Computed values

formula & space group & system & measured & method & remark & result \\
\hline
ZrSe2 & I41/amd & - & - & HSE06 hybrid DFT & - & volume 27 Å³/atom \\
delta-Sb2Te & - & (0001) facet & - & r2SCAN+D4 & - & surface energy 0.2 J/m2 \\
Zr4CuC2 & P63/mmc & - & - & r2SCAN meta-GGA & - & volume 17 Å³/atom \\
Nd8BiO4(AsO4)7 & P1 & - & - & r2SCAN meta-GGA & - & density 6.11 g/cm³; energy above competing phases 38 meV/atom \\
PaTa2 & I4/mmm & - & - & r2SCAN meta-GGA & - & bulk modulus 138 GPa \\
manganese(II) molybdate & R-3 & (0001) facet & - & HSE06, as a correction to r2SCAN+U+rVV10 & - & ionisation energy by HSE06 8.44 eV; electron affinity by HSE06 at the most stable face 4.98 eV \\
ThHf2Se6 & P-31m & - & - & r2SCAN+rVV10 & - & volume 28 Å³/atom \\
LiTiV2N4 & Cmmm & (201) facet & - & DFT (PBEsol) & - & surface energy 1.0 J/m2 \\
Ni2SnAs & Pbcm & - & - & r2SCAN+rVV10 & - & magnetic moment 0.0 μB/atom \\
Sc8Si5 & I4/mcm & - & - & r2SCAN meta-GGA & the magnetic order is undecided & magnetic moment 0.2 μB/atom \\
LaYI4Br2 & C2 & - & - & r2SCAN+U ΔSCF, scaled to measurement & - & estimated energy of Ce³⁺'s lowest 4f-5d absorption 3.24 eV \\
NiPd3 & P4/nmm & (101) facet & - & r2SCAN meta-GGA & - & work function 4.7 eV \\
Co16Al14SiB & Cmmm & - & - & r2SCAN meta-GGA & - & largest atomic moment 0.60 μB; magnetisation 0.00 T; size of the spin polarisation at Fermi level 0.00 % \\
Ti15TeO32 & Pm & - & - & r2SCANh & - & calculated band gap 1.7 eV \\
Nb7C6 & R-3 & - & - & DFT (PBEsol) & - & shear modulus 175 GPa; Young's modulus 429 GPa \\
RbPdGa4Ge2 & P4/mmm & - & - & r2SCAN+rVV10 & - & density 6.36 g/cm³; energy above competing phases 52 meV/atom; cohesive energy 3.42 eV/atom; states at Fermi level 0.34 per eV per atom \\
CuSbTe & P3m1 & - & - & revTPSS & - & volume 25 Å³/atom \\
Sc4Nb2C5 & P-3m1 & - & - & r2SCAN meta-GGA & - & volume 13 Å³/atom \\
Ba2GeSiN4 & Cmc21 & - & - & r2SCAN meta-GGA & - & bulk modulus 100 GPa \\
chalcopyrite MgSiSb2 & - & - & - & r2SCAN+rVV10 & - & density 4.11 g/cm³; energy above competing phases 111 meV/atom; cohesive energy 3.15 eV/atom \\
CaMg2Te3 & Pnnm & - & - & HSE06 with spin-orbit coupling where it matters, averaged at 300 K, over all directions & - & mean hole mass in HSE06 0.86 mₑ \\
BaMgI4 & I41/a & (103) surface & - & r2SCAN+rVV10 & - & surface energy 0.3 J/m2 \\
TiRu2OsAl2 & P-3m1 & - & - & SCAN & - & volume 14 Å³/atom \\
BiVWO7 & P-1 & - & - & r2SCAN+rVV10 & - & bulk modulus 71 GPa \\
silver tungsten oxide & Pnnm & - & Ag2WO4 (Fd-3m): band gap 3.21 eV (powder, diffuse reflectance) & HSE06 hybrid DFT & - & calculated least direct gap 2.92 eV \\
Pt2AuAl & Pmma & - & - & r2SCAN meta-GGA & - & magnetic moment 0.0 μB/atom \\
GaHf2AsSeS & P-4m2 & - & - & r2SCAN meta-GGA & - & volume 18 Å³/atom \\
La4GaTe3 & P2/c & (10-1) facet & - & RPBE & on (10−1), next to Ga and La & barrier to splitting adsorbed N2 in RPBE 0.77 eV; energy of N2's fragments side by side in RPBE -2.19 eV \\
Si & P-31m & - & Si (Fd-3m): shear modulus 68.1 GPa (Voigt average of single-crystal constants); Si (phase not stated): Young's modulus 165 GPa (melt-infiltrated phase in composite matrix, nanoindentation) & r2SCAN meta-GGA & - & shear modulus 50 GPa; Young's modulus 125 GPa \\
pyrochlore lutetium digermanate & Fd-3m & - & Lu2Ge2O7 (P41212): volume 12.43 Å³/atom (diffraction) & r2SCAN meta-GGA & - & volume 11 Å³/atom \\
NaLi4CuSb2 & Cc & - & - & the study of doping limits (r2SCAN, against HSE06's band edges) & - & p-type doping limit above the valence-band top -0.93 eV; n-type doping limit below the conduction-band bottom 0.84 eV \\
Ac2Si2S7 & P-1 & - & - & HSE06 hybrid DFT & - & calculated band gap 3.6 eV \\